formula  space group  system  method  mean atomic volume [Å3/atom]  lab value
MgPdGa  Pnma  -  r2SCAN  16  -
RaTiO3  P63/mmc  -  HSE06  15  -
orthorhombic MgTcB4 (magnesium technetium boride)  Immm, orthorhombic  -  r2SCAN  9  -
monoclinic indium niobate  P2/c, monoclinic  -  r2SCAN  12  volume 11.96 Å³/atom (diffraction)
SnGeTeI2  P3m1  -  r2SCAN+rVV10  34  -
trigonal LiCaPd2Sb2 (lithium calcium palladium antimonide)  P-3m1, trigonal  -  r2SCAN  21  -
tetragonal La-Lu-Pd-Ag compound La2Lu4Pd2Ag3  I4/mmm, tetragonal  -  r2SCAN  24  -
orthorhombic PdPtSe2 (palladium platinum selenide)  Pmmm, orthorhombic  -  r2SCAN  22  -
Na3RhSi  P-6m2  -  r2SCAN  28  -
hexagonal K2Zn2AlAs3 (potassium zinc aluminum arsenide)  P6_3mc, hexagonal  -  r2SCAN  25  -
CdSb2Br2  R-3m  -  rev-vdW-DF2  32  -
tetragonal NaTl2CuI4 (sodium thallium copper iodide)  I-42m, tetragonal  without spin polarization  r2SCAN+rVV10  33  -
cubic Zn4TeI6  F-43m, cubic  -  r2SCAN  40  -
hexagonal RaCuP (radium copper phosphide)  P6_3/mmc, hexagonal  -  r2SCAN+rVV10  24  -
tetragonal Mg-Pt compound Mg2Pt  I4/mcm, tetragonal  -  PBEsol  19  -
hexagonal ScMoGaC (scandium molybdenum gallium carbide)  P6_3mc, hexagonal  -  r2SCAN  14  -